First-principles data

GGA-PBEsol predicts that hexagonal close-packed zinc metal (20 GPa) has a phonon-limited resistivity at 300 K of 4 μΩ cm. Experimentally, Zn (P63/mmc) at ambient pressure has a resistivity of 5.9 μΩ cm (298 K).

r²SCAN gives D022 tantalum trialuminide (remark: doubtful) a phonon-limited resistivity at 300 K of 23 μΩ cm. Measurements on it find a resistivity of 141.9 μΩ cm.

GGA-PBEsol gives trigonal Cu2Al3 (space group P-3m1, trigonal) a phonon-limited resistivity at 300 K of 7 μΩ cm.

GGA-PBEsol predicts that NiAs-type SnCu (space group P63/mmc) has a phonon-limited resistivity at 300 K of 5 μΩ cm.

GGA-PBEsol predicts that rock-salt tin monoarsenide (space group Fm-3m, cubic) has a phonon-limited resistivity at 300 K of 7 μΩ cm. When it is measured, the resistivity is 50 μΩ cm (298 K).

GGA-PBEsol gives L12 TiRh3 a phonon-limited resistivity at 300 K of 12 μΩ cm.

GGA-PBEsol gives hexagonal ZrWC2 (space group P-6m2, hexagonal) a phonon-limited resistivity at 300 K of 23 μΩ cm.

GGA-PBEsol predicts that orthorhombic ZrTiN (space group Pmn2_1, orthorhombic) has a phonon-limited resistivity at 300 K of 28 μΩ cm.

GGA-PBEsol predicts that hexagonal titanium (Ti) (space group P6/mmm, hexagonal) (8 GPa) has a phonon-limited resistivity at 300 K of 42 μΩ cm. Experimentally, Ti (P63/mmc) at ambient pressure has a resistivity of 39 μΩ cm (polycrystal, 273 K, handbook value).

r²SCAN gives tetragonal NbMo2 (space group I4/mmm, tetragonal) a phonon-limited resistivity at 300 K of 5 μΩ cm.

GGA-PBEsol predicts that rock-salt scandium monoarsenide (+2% (001) biaxial strain) has a phonon-limited resistivity at 300 K of 16 μΩ cm. In the lab, unstrained ScAs (Fm-3m) shows a resistivity of 219 μΩ cm (powder, 300 K, four-lead).

r²SCAN predicts that trigonal Ta2TiC3 (space group P-3m1, trigonal) has a phonon-limited resistivity at 300 K of 19 μΩ cm.

GGA-PBEsol predicts that orthorhombic zirconium disilicide (ZrSi2) (space group Fddd, orthorhombic) (cell parameters taken from TiSi2) has a phonon-limited resistivity at 300 K of 10 μΩ cm. In experiments on unstrained ZrSi2 (Cmcm), the resistivity is 35 μΩ cm.

r²SCAN gives D022 niobium trialuminide (space group I4/mmm, tetragonal) (10 GPa) (remark: doubtful) a phonon-limited resistivity at 300 K of 16 μΩ cm.

r²SCAN predicts that beta-brass (CuZn) (space group Pm-3m, cubic) (-1% (111) biaxial strain) has a phonon-limited resistivity at 300 K of 4 μΩ cm. Experimentally, unstrained CuZn (Pm-3m) has a resistivity of 6 μΩ cm (298 K).

GGA-PBEsol predicts that WGeSi (space group I4mm) has a phonon-limited resistivity at 300 K of 15 μΩ cm.

GGA-PBEsol gives LiMg (space group P4/mmm) (1 + 1 superlattice) a phonon-limited resistivity at 300 K of 7 μΩ cm.

r²SCAN predicts that face-centered cubic elemental silver (3 GPa) has a phonon-limited resistivity at 300 K of 2 μΩ cm. In experiments on Ag (Fm-3m) at ambient pressure, the resistivity is 1.6 μΩ cm (300 K).

r²SCAN gives HfZrCN (space group P4/mmm) a phonon-limited resistivity at 300 K of 14 μΩ cm.

r²SCAN gives rock-salt LaS (space group Fm-3m) (+2% biaxial strain in the (001) plane, other dimensions held) a phonon-limited resistivity at 300 K of 22 μΩ cm. Measurements on unstrained LaS (cubic, Fm-3m) find a resistivity of 25 μΩ cm.

GGA-PBEsol gives orthorhombic TaMo3 (space group Cmmm, orthorhombic) a phonon-limited resistivity at 300 K of 5 μΩ cm.

GGA-PBEsol gives cubic W3Ag (space group Pm-3m, cubic) a phonon-limited resistivity at 300 K of 12 μΩ cm.

GGA-PBEsol gives rutile iridium dioxide a phonon-limited resistivity at 300 K of 8 μΩ cm. Experiment gives it a resistivity of 30 μΩ cm (295 K).

GGA-PBEsol gives trigonal CuRu3Al2 (space group P-3m1, trigonal) (cell parameters taken from NbRu3Al2) a phonon-limited resistivity at 300 K of 41 μΩ cm.